First-principles data

compound, space group, case, theory, remark, result, lab value
tetragonal NaIn3P2Se2, "P-4m2, tetragonal", -, r²SCAN+D3(BJ), -, calculated Eg (direct) 1.157 eV, -
tetragonal VCrNi8, "P4/m, tetragonal", -, DFT-r2SCAN, -, formation energy -0.02 eV per atom, -
rhombohedral Li4NCl, "R-3m, rhombohedral", -0.5% biaxial strain in the (0001) plane, GLLB-SC, -, me* 0.49 m0, -
monoclinic MoNbRuCu, "P2/m, monoclinic", -, MACE-MPA-0 (machine-learned potential), -, formation energy 0.05 eV per atom, -
tetragonal RhIrCu4, "P4/mmm, tetragonal", -, DFT-r2SCAN, -, calculated density 12.23 g/cm³; average distance from each atom to its closest neighbor 2.548 Å; cell length a 2.642 Å; lattice parameter c 10.69 Å; mean Ir-site bond distance (CN = 12) 2.631 Å, -
trigonal Hf6CNO, "P312, trigonal", -, DFT-HSE06, -, density of states within about 0.2 eV of the Fermi energy 0.469 states/eV per atom, -
tetragonal InAsO4, "I-4, tetragonal", -, DFT-PBEsol, doubtful, hole effective mass mh* harmonically averaged over directions 4.124 m0, -
Fr2MoOBr5, I4mm, -, DFT-PBEsol, -, me* 1.33 m0, -
orthorhombic Rb2TlI3, "Immm, orthorhombic", +0.75% biaxial strain in the (001) plane, HISS+SOC, -, calculated Eg (direct) 3.825 eV; energy difference ΔE with respect to the unstrained lattice 0.335 meV per atom; mean in-plane stress σ∥ (positive = tensile) 0.147 GPa, -
tetragonal AuZn, "I41/amd, tetragonal", -, r²SCAN-L, -, formation energy -0.17 eV per atom, AuZn (Pm-3m): formation enthalpy -46.1 kJ/mol (298 K)
orthorhombic Mo3Cu, "Immm, orthorhombic", -, MACE-MPA-0 (machine-learned potential), -, incompressibility 206 GPa, -
tetragonal ReAlSn, "I4mm, tetragonal", -, DFT-PBEsol, -, "C33 305.4 GPa; C44 152.5 GPa; νH 0.217; polycrystalline longitudinal elastic wave velocity vl 5.529 km/s; speed of sound (shear waves, polycrystal) 3.326 km/s; Debye temperature from elastic constants 432.3 K", -
cubic RaHfO3, "Pm-3m, cubic", -, DFT-HSE06, doubtful, hole effective mass mh* harmonically averaged over directions 1.287 m0, -
orthorhombic Na4Au2PSb, "Amm2, orthorhombic", -, DFT-HSE06, -, cell length a 5.857 Å; lattice parameter b 9.031 Å; lattice parameter c 7.254 Å; calculated density 5.528 g/cm³; average distance from each atom to its closest neighbor 2.761 Å, -
trigonal K3HCl2, "P-3m1, trigonal", -, HSE06+BSE, -, binding energy of the lowest Q = 0 exciton 1.637 eV; EX (lowest bright state) 3.641 eV; index of refraction n at a wavelength of 589 nm accounting for electron-hole attraction 1.779, -
tetragonal CuAlO2, "I-42d, tetragonal", -, DFT-PBEsol, -, atomic volume 10.8 Å³ per atom, CuAlO2 (R-3m): volume 10.04 Å³/atom (diffraction)
tetragonal YHf2Rh3, "P4/mmm, tetragonal", -, HISS+SOC, -, calculated energy gap 0.00 eV, -
rhombohedral LaCuO3, "R-3c, rhombohedral", -1.2% uniaxial strain along [0001], DFT (LDA), -, density of states within about 0.2 eV of the Fermi energy 0.271 states/eV per atom, -
rhombohedral Sc2PbSnO6, "R3, rhombohedral", -, MACE-MPA-0 (machine-learned potential), -, formation energy -2.56 eV per atom, -
NaCdPO4, I-4, -, DFT-PBEsol, -, shear modulus (VRH average) 15.75 GPa; VRH Young's modulus 42.93 GPa; C11 80.10 GPa; C12 40.04 GPa; C13 43.71 GPa, -
monoclinic AgBO2, "Cc, monoclinic", -, DFT-r2SCAN, -, me* 0.84 m0, -
WHfTaC3, Imm2, -, DFT-r2SCAN, -, atomic volume 11.2 Å³ per atom, -
rhombohedral LuInC3N6, "R3, rhombohedral", -, DFT (LDA), -, calculated energy gap 2.33 eV, -
monoclinic Mg4Hg2Se4TeS, "Cm, monoclinic", -, DFT-PBEsol, -, me* 0.10 m0, -
Cu4SiGeSe6, Cm, -, DFT (LDA), doubtful: it includes the strain energy of another functional's geometry, ΔH_mix relative to Cu2GeSe3 (Imm2) and Cu2SiSe3 (Imm2) -0.950 meV per atom, -
tetragonal K2SrIn, "P4/mmm, tetragonal", -, PET-OMat-S (machine-learned potential), -, lowest optical phonon frequency at Γ (imaginary shown as negative) 37.00 cm^-1, -
tetragonal rutile SnO2, -, +2.4% uniaxial strain along [100], DFT-PBEsol, -, lowest optical phonon frequency at Γ (imaginary shown as negative) 112.4 cm^-1; Tr(κL)/3 at 300 K 35.63 W/m-K; in-plane (⊥ c) lattice thermal conductivity at 300 K 29.64 W/m-K; lattice thermal conductivity parallel to c (300 K) 47.61 W/m-K; orientation-averaged phonon thermal conductivity at 300 K for isotopically pure material 37.44 W/m-K, "unstrained SnO2 (P42/mnm): thermal conductivity 30.4 W/(m K) (328 K); unstrained SnO2 (rutile, P42/mnm): thermal conductivity 55 W/(m K) (in the basal plane); unstrained SnO2 (tetragonal, P42/mnm): thermal conductivity 51.4 W/(m K) (single crystal, along c, 298 K, laser flash)"
orthorhombic ThSF2, "Pmmn, orthorhombic", -, MS0, -, atomic volume 16.1 Å³ per atom, -
MgSnTe2, P3m1, -, SCAN, -, hole effective mass mh* harmonically averaged over directions 0.596 m0, -
Si2CN4, Aea2, +1.5% shear strain between [001] and [100], DFT-r2SCAN, -, lowest optical phonon frequency at Γ (imaginary shown as negative) 98.98 cm^-1; ⟨ε∞⟩ 3.343; zero-frequency electronic refractive index (directional average) 1.829, -
trigonal TeAsI, "P3m1, trigonal", -, TASK, -, hole effective mass mh* harmonically averaged over directions 0.562 m0, -
8H-SiC, "P63mc, hexagonal", -, DFT-r2SCAN, -, lowest optical phonon frequency at Γ (imaginary shown as negative) 114.9 cm^-1; ⟨ε∞⟩ 6.592; zero-frequency electronic refractive index (directional average) 2.568; birefringence (ne − no) 0.031, "SiC (3C, F-43m): electronic permittivity 6.52 (index squared extrapolated to zero photon energy, refractive index extrapolation); SiC (8-layer polytype, P63mc): size of the birefringence 0.0377 (doped, at 584 nm, interference fringes in a prism); SiC (moissanite, P63mc): refractive index 2.67"